Simulation summary

Calculations on Re_Mo in MoSiTa in P-62m (on 1 of 9 sublattice sites) with r2SCAN yield an a-axis length of 6.900 angstrom, a unit-cell edge length c of 3.310 angstrom, an average distance from the impurity site to the 4 nearest atoms of 2.502 angstrom and a ΔV_atom/V_atom of -0.433 %.
With r2SCAN, we obtain for Cd_Li (site 1 of 2) in wurtz-kesterite GeLi2Se4Zn (on 1 of 8 sublattice sites) an a-axis length of 6.646 angstrom, a b of 6.960 angstrom, a unit-cell edge length c of 10.58 angstrom, an average distance from the impurity site to the 4 nearest atoms of 2.669 angstrom and a ΔV_atom/V_atom of 1.677 %.
In the lab, OsSi2 (Cmce) shows a = 10.15, b = 8.117, c = 8.223 Å (on the paper's own axes). With r2SCAN, we obtain for OsSi2 in Cmce an a-axis length of 10.17 angstrom, a b of 8.107 angstrom and a unit-cell edge length c of 8.222 angstrom.
Calculations on F8Mn3Zn in C222 with HSE06 (remark: not the ground state) yield an a-axis length of 5.635 angstrom, a b of 10.08 angstrom and a unit-cell edge length c of 6.259 angstrom.
Calculations on Br_Te in AuCo2Te4 in I4_1/amd (on 1 of 16 sublattice sites) with r2SCAN yield an a-axis length of 7.725 angstrom, a unit-cell edge length c of 10.91 angstrom, an average distance from the impurity site to the 4 nearest atoms of 2.658 angstrom and a ΔV_atom/V_atom of 0.210 %.
In experiments on O2Te (α (paratellurite), P41212), the density is 6 g/cm³ (single crystal). Calculations on O2Te in Ima2 with HSE06 yield an a-axis length of 6.890 angstrom, a b of 13.20 angstrom, a unit-cell edge length c of 4.580 angstrom, a mass density of 5.090 g/cm^3, a ⟨dNN⟩ of 1.869 angstrom and a smallest interatomic separation of 1.848 angstrom.
With r2SCAN, we obtain for Al substituting for P in CuPN2 in I-42d (1 in 8) an a-axis length of 4.469 angstrom, a unit-cell edge length c of 7.804 angstrom, an average distance from the impurity site to the 4 nearest atoms of 1.838 angstrom and a ΔV_atom/V_atom of 1.854 %.
With r2SCAN, we obtain for Lu_Sc in Al3RuSc3Sn2 in P-62m (on 1 of 9 sublattice sites) an a-axis length of 6.997 angstrom, a unit-cell edge length c of 4.199 angstrom, an average distance from the impurity site to the 11 nearest atoms of 3.141 angstrom and a ΔV_atom/V_atom of 0.720 %.
With r2SCAN, we obtain for MgPtP in Pmc21 an a-axis length of 3.935 angstrom, a b of 8.259 angstrom and a unit-cell edge length c of 6.287 angstrom.
Calculations on La_Nb in rhombohedral LiNbO3 in R3c (on 1 of 8 sublattice sites) with HSE06 yield an a-axis length of 5.205 angstrom, a unit-cell edge length c of 14.16 angstrom, an average distance from the impurity site to the 6 nearest atoms of 2.342 angstrom and a ΔV_atom/V_atom of 4.849 %.
With r2SCAN, we obtain for Al substituting for Zn in Pd7Au3Zn2 in Fmmm (1 in 6) an a-axis length of 5.688 angstrom, a b of 7.518 angstrom, a unit-cell edge length c of 17.20 angstrom, an average distance from the impurity site to the 12 nearest atoms of 2.770 angstrom and a ΔV_atom/V_atom of 0.047 %.
With r2SCAN, we obtain for Rh_Fe in Fe2K3NaO8 in P-3m1 (on 1 of 6 sublattice sites) an a-axis length of 5.790 angstrom, a unit-cell edge length c of 7.516 angstrom, an average distance from the impurity site to the 4 nearest atoms of 1.779 angstrom and a ΔV_atom/V_atom of 1.122 %.
Calculations on Y_Sc (15-fold site) in Sc5Si3 in P6_3/mcm (on 1 of 30 sublattice sites) with r2SCAN yield an a-axis length of 7.907 angstrom, a unit-cell edge length c of 5.848 angstrom, an average distance from the impurity site to the 15 nearest atoms of 3.292 angstrom and a ΔV_atom/V_atom of 0.813 %.
With HSE06, we obtain for P substituting for O (site 2 of 2) in BeH2O2 in P212121 (1 in 16) an a-axis length of 4.845 angstrom, a b of 4.671 angstrom, a unit-cell edge length c of 7.223 angstrom, an avg. dopant–NN distance of 1.406 angstrom and a ΔV_atom/V_atom of 11.25 %.
With r2SCAN, we obtain for Cd substituting for Cu in CaCuO2 in P4/mmm (1 in 8) an a-axis length of 3.889 angstrom, a unit-cell edge length c of 3.156 angstrom, an average distance from the impurity site to the 4 nearest atoms of 2.096 angstrom and a ΔV_atom/V_atom of 2.649 %.
Calculations on Na substituting for Zn in chalcopyrite ZnSiP2 in I-42d (1 in 8) with r2SCAN yield an a-axis length of 5.422 angstrom, a unit-cell edge length c of 10.52 angstrom, an average distance from the impurity site to the 4 nearest atoms of 2.592 angstrom and a ΔV_atom/V_atom of 2.149 %.
With r²SCAN+D3(BJ), we obtain for Sb_S (site 2 of 3) in Hf3S3Se7Sn2 in P3m1 (on 1 of 9 sublattice sites) an a-axis length of 3.753 angstrom, a unit-cell edge length c of 30.66 angstrom, an average distance from the impurity site to the 3 nearest atoms of 2.866 angstrom and a ΔV_atom/V_atom of 0.396 %.
Experimentally, Cl3CoTl (P63/mmc) has a = 6.907, c = 5.981 Å (X-ray powder photographs). With r2SCAN, we obtain for Cl3CoTl in P6_3/mmc an a-axis length of 6.918 angstrom and a unit-cell edge length c of 5.917 angstrom.
Calculations on Au substituting for Cu in Nb3Mo3CuAl in R3 (1 in 4) with r2SCAN yield an a-axis length of 7.146 angstrom, a unit-cell edge length c of 8.709 angstrom, an average distance from the impurity site to the 12 nearest atoms of 2.870 angstrom and a ΔV_atom/V_atom of 0.949 %.
With PBEsol, we obtain for CrHf2Si2 in P4/mbm an a-axis length of 6.416 angstrom and a unit-cell edge length c of 3.802 angstrom.
With r2SCAN, we obtain for La_Sr in Au4SnSr in F-43m (on 1 of 4 sublattice sites) an a-axis length of 8.022 angstrom, an average distance from the impurity site to the 16 nearest atoms of 3.362 angstrom and a ΔV_atom/V_atom of -0.028 %.
With r2SCAN, we obtain for Ga2In5P7 in R3m an a-axis length of 4.084 angstrom and a unit-cell edge length c of 70.29 angstrom.
Calculations on SrAu2SnS4 in I222 with r2SCAN yield an a-axis length of 6.520 angstrom, a b of 7.677 angstrom, a unit-cell edge length c of 8.258 angstrom, a mass density of 5.853 g/cm^3, a ⟨dNN⟩ of 2.424 angstrom and a smallest interatomic separation of 2.318 angstrom.
Calculations on Hg_Al (7-fold site) in Al7Au2Sr3 in C2/m (on 1 of 21 sublattice sites) with r2SCAN yield an a-axis length of 10.09 angstrom, a b of 5.779 angstrom, a unit-cell edge length c of 9.616 angstrom, an average distance from the impurity site to the 7 nearest atoms of 2.941 angstrom and a ΔV_atom/V_atom of 0.637 %.